First-principles data

cubic perovskite GeO3Sr by GW (G0W0@r2SCAN) → calculated VBM–CBM gap 2.57 eV; vs experiment: band gap = 2.7 eV (cubic perovskite)
FrGdHgSe3 in Cmcm by r2SCAN+rVV10 → AFM–PM transition temperature TN 3.0 K, magnetic transition temperature from mean-field theory (MFT) 7.4 K, Weiss constant θ -8.1 K, energy span of the magnon dispersion 0.55 meV, highest magnon speed 0.30 km/s
AgF4Ni in Cmmm by r2SCAN+U → formation enthalpy -1.76 eV atom⁻¹
B6CaIr12 in R-3m by r²SCAN → mean atomic volume 12.9 Å^3/atom
La3NbSb5 in P63/mcm by r2SCAN+rVV10 → calculated VBM–CBM gap 0.00 eV
BrKO3U in Cmcm by HSE06 → calculated VBM–CBM gap 3.63 eV
W2CoIr9 in P4/mmm by r²SCAN → magnetic moment 0.00 Bohr magnetons per atom
CsCoNpSe3 in Cmcm by HSE06 → calculated VBM–CBM gap 0.84 eV
GaPtS in P21 by r²SCAN → B0 127 GPa
Ge3Li2Pr2 in Cmcm by r²SCAN → per-atom electron population of the occupied Pr(5d) states 2.2, centroid of the occupied Pr 5d PDOS (EF = 0) -2.20 eV, per-atom electron population of the occupied Ge(4s) states 1.4, centroid of the occupied Ge 4s PDOS (EF = 0) -8.45 eV, per-atom electron population of the occupied Ge(4p) states 3.1, centroid of the occupied Ge 4p PDOS (EF = 0) -2.32 eV
AgF6InNa2 in R3 by r2SCAN shifted to the HSE06 gap → static refractive index n(0) 1.46, high-frequency dielectric constant 2.14, index of refraction at 589 nm 1.48, static electronic birefringence 0.001, birefringence at 589 nm 0.001, Abbe number 58
Cl6In2Nb in P21/c by HSE06 → calculated VBM–CBM gap 1.48 eV
Fe3Se4 in P-1 by r²SCAN → mean atomic volume 20.6 Å^3/atom; vs experiment: Fe3Se4 (C2/m): volume = 17.70 Å³/atom (diffraction)
La4Ag2Au3 in C2/m by r²SCAN → mean atomic volume 26.3 Å^3/atom
NW in Pm-3m by r²SCAN → per-atom electron population of the occupied W(5d) states 4.2, centroid of the occupied W 5d PDOS (EF = 0) -3.93 eV, per-atom electron population of the occupied N(2p) states 4.1, centroid of the occupied N 2p PDOS (EF = 0) -5.06 eV
Cl4O2Rb2U in C2/m by r2SCAN+rVV10 → mean Bader effective charge QB of Rb 0.88 e, mean Bader effective charge QB of U 2.87 e, mean Bader effective charge QB of O -0.94 e, mean Bader effective charge QB of Cl -0.69 e
Zr5Pb3Sb in P63/mcm by r²SCAN → mean atomic volume 23.1 Å^3/atom
MgMnSe2 in R-3m by r2SCAN shifted to the HSE06 gap → ordinary refractive index at 589 nm 2.82, refractive index at 589 nm for light polarized along c 2.83
Cl6Co2KTl in C2/c by r2SCAN+U+rVV10 → mean Bader effective charge QB of K 0.85 e, mean Bader effective charge QB of Tl 0.77 e, mean Bader effective charge QB of Co 1.24 e, mean Bader effective charge QB of Cl -0.68 e
AlFe3 in P2/m by r²SCAN → mean Bader effective charge QB of Fe -0.33 e, mean Bader effective charge QB of Al 0.98 e
GdInO3 in P63cm by r²SCAN → dE_g/dP 14.9 meV/GPa, calculated band gap volume deformation potential -2.29 eV, calculated slope of the minimum direct gap vs. ln(V/V0) -3.00 eV, slope of ln(magnetic moment) vs. ln(volume) 0.02, bulk modulus B 154 GPa
AgF6Tl3 in C2/m by r²SCAN → mean atomic volume 17.8 Å^3/atom
H4I3P2 in C2/c by r2SCAN+rVV10 → unscreened Drude plasma frequency ħω_p 2.61 eV, unscreened plasma energy (minimum over polarisation directions) 0.16 eV, lowest volume plasmon energy Ep 3.89 eV, spectral width of the transmission window above the plasmon 0.00 eV, plasmonic quality factor −ε1/ε2 at 633 nm 2.0, solar absorptance αs (opaque) 65 %
Ag3TeS3Cl in R3m by r2SCAN+rVV10 → hull distance 2 meV per atom, cohesive energy 3.05 eV atom⁻¹, ρ 4.93 g/cm3, heat of formation with spin-orbit effects included -0.224 eV atom⁻¹